Simulation summary

Within PBE, tetragonal Bi2Mn2O3Se2 [I4/mmm, tetragonal] (remark: not the ground state) is found to have a total magnetic moment per atom of 1.0 μB per atom. Within PBEsol+U, pyrochlore Y2Mn2O7 (ferromagnetic) is found to have a total magnetic moment per atom of 0.5 μB per atom. Experiment gives Y2Mn2O7 (Fd-3m) a saturation moment per atom of 0.4818 μB (powder, 5 K, magnetization versus field). Within PBE+U, monoclinic Co2SnPO7 [Cm, monoclinic] is found to have a total magnetic moment per atom of 0.0 μB per atom. Within HSEsol, rhombohedral manganese metagermanate [R3c, rhombohedral] (at p = 10 GPa) (remark: not the ground state) is found to have a total magnetic moment per atom of 1.0 μB per atom. Within PBE, tetragonal BaCrSb2 [I4/mmm, tetragonal] (uniaxial strain ∥ [100]: -1.2%) is found to have a total magnetic moment per atom of 0.0 μB per atom. Within LDA, cubic CrHfF6 [Fm-3m, cubic] is found to have a total magnetic moment per atom of 0.5 μB per atom. CrS2 [I-42d] was studied in HSE06, where its total magnetic moment per atom equals 0.7 μB per atom. Within PBEsol, tetragonal Ni2Cu2N [P4/mmm, tetragonal] (uniaxial strain ∥ [110]: +0.8%) is found to have a total magnetic moment per atom of 0.1 μB per atom. Within PBEsol, tetragonal GdRu4Ga8 [I4/mmm, tetragonal] ((001)-plane biaxial strain: +1.5%) is found to have a total magnetic moment per atom of 0.5 μB per atom. Ni2SeO [P4/mmm] was studied in PBEsol, where its total magnetic moment per atom equals 0.1 μB per atom. rhombohedral NiPt [R-3m, rhombohedral] (uniaxial strain ∥ [0001]: +2.4%) was studied in r²SCAN, where its total magnetic moment per atom equals 0.6 μB per atom. In experiments on unstrained NiPt (disordered, Fm-3m), the saturation moment per atom is 0.25 μB (disordered, vibrating sample magnetometer). Within PBE, hexagonal manganese monosulfide [P6_3/mmc, hexagonal] (at p = 7.5 GPa) is found to have a total magnetic moment per atom of 0.0 μB per atom. Within AM05, cubic chromium monosilicide [Pm-3m, cubic] is found to have a total magnetic moment per atom of 0.4 μB per atom. Within PBEsol, tetragonal W2NiAl5 [P4/mmm, tetragonal] is found to have a total magnetic moment per atom of 0.0 μB per atom. Within PBE, orthorhombic NiPt3Pd2Au2 [Fmm2, orthorhombic] ((010)-plane biaxial strain: +0.75%) is found to have a total magnetic moment per atom of 0.2 μB per atom. Within PBE+U, Li2MnF4 [Cmmm] (-2% biaxial strain in the (001) plane) is found to have a total magnetic moment per atom of 0.7 μB per atom. La2MnAlO6 [P4/mmm] (at 12 GPa) was studied in r²SCAN (remark: doubtful), where its total magnetic moment per atom equals 0.4 μB per atom. Within PBEsol, tetragonal MnFe6Pt2Co [P4mm, tetragonal] is found to have a total magnetic moment per atom of 1.8 μB per atom. Within optB88-vdW, Hf2WTiO8 [Cmm2] (-3.6% uniaxial strain along [001], other dimensions held) is found to have a total magnetic moment per atom of 0.1 μB per atom. Within PBE+U, spiroffite-type Co2Te3O8 is found to have a total magnetic moment per atom of 0.0 μB per atom. Within PBEsol, tetragonal CrNbN2 [P4/mmm, tetragonal] (ferromagnetic) is found to have a total magnetic moment per atom of 0.6 μB per atom. monoclinic HfTi2VO8 [Cm, monoclinic] was studied in PBE, where its total magnetic moment per atom equals 0.1 μB per atom. Sr2Fe2F9 [P21] was studied in PBE+U, where its total magnetic moment per atom equals 0.1 μB per atom. O3-NaVS2 was studied in LDA (remark: not the ground state), where its total magnetic moment per atom equals 0.5 μB per atom.